Simulation summary

formula; space group; case; observed; method; remark; result
CoLaRu₃Y; P3̄m1; spin-paired calculation; -; PBE; -; "density 9.14 g/cm^3; E_coh 5.78 eV per atom; total DOS at the Fermi energy 0.99 per eV per atom"
AuPo; C2/m; -; -; r2SCAN+rVV10; -; volume per atom 27.3 Å3/atom
F₂Mg; Pbcn; (110)-oriented surface; -; r2SCAN; -; surface energy σ 0.81 J/m^2
InAs: the InAs(110) surface with 1 O and 2 S added, structure 7329e6; -; -; -; our DFT code (PBEsol); -; energy relative to the starting structure 0.11 eV
Ge₂Ni₂ScSi; I4/mmm; -; -; r2SCAN; -; computed band gap 0.00 eV
brannerite-type MgO₆V₂; C2/m; (201̄)-oriented surface; -; r2SCAN; -; surface energy σ 0.82 J/m^2
F₁₁PrZr₂; Ibam; -; -; r2SCAN; 4f levels left out; computed band gap 6.73 eV
Cu₂La; P6/mmm; (101̄1)-oriented surface; -; PBE; -; E_vac − EF 3.15 eV
Ag₂BaGeS₄; I4̄2m; -; -; HSE06; -; computed smallest direct band-gap energy Eg,dir 2.09 eV
ReTcV₂; Fm3̄m; -; -; r2SCAN+rVV10; -; ΔEf -0.44 eV per atom
CaGaSi; I4₁md; (101)-oriented surface; -; r2SCAN; -; surface energy σ 0.83 J/m^2
NiSnY; Pnma; -; volume = 20.30 Å³/atom (diffraction); PBE; -; volume per atom 20.6 Å3/atom
ruthenium (0001) with an overlayer of rhodium (strain +2%, temperature 135 °C, pressure 10 Pa); -; -; -; our DFT code (PBE); -; "lowest energy of exchange with the subsurface layer 0.42 eV; O + H barrier height 1.27 eV; energy barrier for the OH + H reaction 0.84 eV; log₁₀ of the cleaning time t_clean in s 1.89"
Cd₆Cs₂Pd; C2/m; -; -; r2SCAN+rVV10; -; volume per atom 36.6 Å3/atom
AuCu3-type NpPd₃; -; -; -; r2SCAN; -; total magnetic moment per atom 0.00 μ_B/atom
CuNb₃PS₄; Pmm2; -; -; r2SCAN; -; total magnetic moment per atom 0.00 μ_B/atom
B₂Ce₃N₃Ni₂; I4/mmm; -; -; r2SCAN+rVV10; -; "largest atomic magnetic moment 0.49 μ_B; saturation magnetization 0.17 T; magnitude of the spin polarization at the Fermi level 10 %; energy change from FM to the most stable non-FM ordering 1 meV per magnetic atom"
Ca₂ClF₁₃P₂; P1̄; -; -; r2SCAN; -; ΔEf -3.16 eV per atom
BiO₄Y; C2/c; -; -; r2SCAN+rVV10; -; volume per atom 13.1 Å3/atom
Ga₂LaNi; Cmcm; -; -; r2SCAN; -; ΔEf -0.66 eV per atom
As₂Ni₂PSb; Pm; -; -; r2SCAN; -; ΔEf -0.26 eV per atom
MoS2: monolayer MoS2 with 1 H added and 3 Mo removed, structure 1233b8; -; -; -; our DFT code (PBEsol); -; energy relative to the starting structure -0.90 eV
K2PbF6; P-3m1; -; -; r2SCAN+rVV10; -; "conduction-band density of states effective mass 0.93 m_e; electron effective mass in the lightest direction 0.85 m_e; effective electron mass mn* in the direction of largest mass 1.26 m_e; splitting between the lowest and next conduction bands at the conduction band minimum 5.00 eV; DOS effective mass md* for holes 18.41 m_e; effective hole mass mh* along the direction of smallest mass 4.55 m_e"
AgBa; Pnma; (001)-oriented surface; -; r2SCAN; -; surface energy σ 0.45 J/m^2
PtSnTm; P6̄2m; -; -; r2SCAN; -; "density 12.72 g/cm^3; formation energy with respect to competing phases -122 meV per atom; total DOS at the Fermi energy 0.29 per eV per atom"
La₂Te₃Th; Immm; (001)-oriented surface; -; r2SCAN+rVV10; -; surface energy σ 0.58 J/m^2
K2NiF4-type F₄K₂Zn; -; -; -; PET-OMat, on slabs that it relaxed and DFT didn't; -; "Wulff-averaged surface energy from slabs optimized solely with a machine-learned force field 0.26 J/m^2; fraction of the equilibrium crystal shape covered by its dominant {hkl} family, from slabs relaxed only with a machine-learning potential 45 %; flatness of the Wulff construction from ML-relaxed slabs without DFT relaxation 1.46; Wulff shape elongation (slabs relaxed with an MLIP only) 1; Wulff particle sphericity Ψ (slabs relaxed by MLFF only) 0.83"
BaGeSi3O9; P-6c2; ion: Cu, by: interstitial, directions: 1; -; r2SCAN (on a learned potential's structures, which DFT didn't relax again where its forces were small, with any size correction from that potential's own relaxations); -; Em(Cu_i) 1.43 eV
BP doped to 10^19.43 cm⁻³ with beryllium, grown at 900 °C in 10^−3 bar of hydrogen with the anion chemical potential a fraction 0 of the way from the anion-poor to the anion-rich limit, and subsequently annealed at 575 °C; -; -; -; VASP (PBEsol with hybrid band edges); -; "log₁₀(p/cm⁻³) 19.29; thermal ionisation energy of the acceptor 0.0792 eV; common logarithm of the compensating charge per cubic centimetre 18.4; supersaturation of the dopant 0.460 eV"
PRbS₂Ta₂; P6₃/mmc; -; -; r2SCAN+rVV10; -; "density 7.97 g/cm^3; E_coh 5.74 eV per atom; total DOS at the Fermi energy 0.15 per eV per atom"
LaNi₄Zn; F4̄3m; -; -; r2SCAN; -; total magnetic moment per atom 0.13 μ_B/atom
LaRh₂Zr; Pm3̄m; -; -; r2SCAN+rVV10; -; total magnetic moment per atom 0.00 μ_B/atom